Computed values

When GeTiO4 (Cmmm) is calculated with GW (G₀W₀@PBEsol), the computed min. direct gap is 2.809 eV.
In the lab, InP (P63mc) shows a band gap of 1.42 eV (nanostructure, 300 K, photoluminescence). We ran r2SCAN+D3(BJ) on wurtzite InP (P6_3mc) and found that its computed min. direct gap is 1.179 eV.
Measurements on CdTe (P63mc) find a band gap of 1.47 eV (film, UV-Vis absorption). When hexagonal CdTe (P6_3mc) is calculated with HSE06, the computed min. direct gap is 1.622 eV.
When MoSBr (F-43m) is calculated with HSE06@PBE, the computed min. direct gap is 1.702 eV.